{"formula": "As4GaIn4Sb", "sg": "No. 44", "xc": "DFT-PBE", "remark": "doubtful: it includes the strain energy of another functional's geometry", "energy of mixing ΔE_mix (reference states: In4GaSb5 and In4GaAs5, both in space group Imm2) [meV per atom]": 1.948}
{"formula": "O4RhTa", "sg": "No. 109", "xc": "BLYP", "theoretical direct band gap [eV]": 0.992}
{"formula": "Fe4LaP12", "sg": "No. 204", "case": "neutral iron vacancy, 34-atom cell, chemical potentials of the pure elements", "xc": "DFT-PBE", "ΔEf [eV]": 3.90}
{"formula": "CoFe2", "sg": "No. 69", "case": "(010)-oriented surface, 9.9 Å thick film", "xc": "DFT (r2SCAN)", "magnetic moment [μB/atom]": 2.44}
{"formula": "MgO4Zn3", "sg": "No. 156", "case": "substitutional aluminum on the zinc site (site 1 of 3), substitution level 1/12", "xc": "DFT-PBE", "substitution energy E_sub [eV]": -2.65}
{"formula": "FeMnP2S6", "sg": "No. 5", "case": "ultrathin sheet, 2-layer stack", "xc": "HSEsol", "largest single-site spin moment (m_max) [μB]": 4.416}
{"formula": "YGa2", "sg": "P6/mmm", "case": "(11-20) surface, 6.4 Å film", "xc": "DFT-PBEsol", "workfunction [eV]": 4.05}
{"formula": "K2Sn2AsSb", "sg": "P3m1", "case": "(11-20) surface, 6.5 Å film", "xc": "MACE-MPA-0+D3(BJ) (machine-learned potential)", "γ_surf [J m⁻²]": 0.51}
{"formula": "NbAsP", "sg": "C2/m", "xc": "DFT (r2SCAN)", "DOS within ~0.2 eV of EF [states/eV per atom]": 0.108}
{"formula": "brucite (H2MgO2)", "case": "ultrathin sheet, 1 monolayer", "xc": "r2SCAN+rVV10", "theoretical bandgap [eV]": 4.05}
{"formula": "2H-S2Ta", "sg": "No. 194", "case": "ultrathin sheet, 4-layer stack", "xc": "rev-vdW-DF2", "DOS within ~0.2 eV of EF [states/eV per atom]": 0.753}
{"formula": "Ti4PdPt3Sn2Si2", "sg": "Cmm2", "xc": "rVV10", "remark": "doubtful: it includes the strain energy of another functional's geometry", "energy of mixing ΔE_mix (reference states: Ti4PdPt3Sn4 and Ti4PdPt3Si4, both in space group P-43m) [meV per atom]": 24.36}
{"formula": "As4Ga5P", "sg": "No. 8", "case": "neutral arsenic vacancy (site 4 of 4), 30-atom cell, chemical potentials of the pure elements", "xc": "DFT-PBE", "remark": "doubtful", "ΔEf [eV]": 2.84}
{"formula": "Sc3In2N5", "sg": "Immm", "case": "Sn substituting for Sc (site 1 of 2), 1 in 9", "xc": "DFT-PBEsol", "remark": "doubtful: it includes the strain energy of another functional's geometry", "substitution energy E_sub [eV]": 6.13}
{"formula": "GeCrTe3", "sg": "R-3", "xc": "LDA+U", "magnetic moment [μB/atom]": 0.60, "experiment": "saturation moment per atom = 0.6 μB (layered van der Waals honeycomb, single crystal, 2 K, isothermal magnetization)"}
{"formula": "GeHf2SiV2", "sg": "No. 99", "case": "neutral hafnium vacancy (13-fold site), 24-atom host supercell", "xc": "DFT-PBEsol", "average outward displacement of the defect's nearest neighbors [angstrom]": -0.018, "largest atomic shift in the host crystal [angstrom]": 0.087}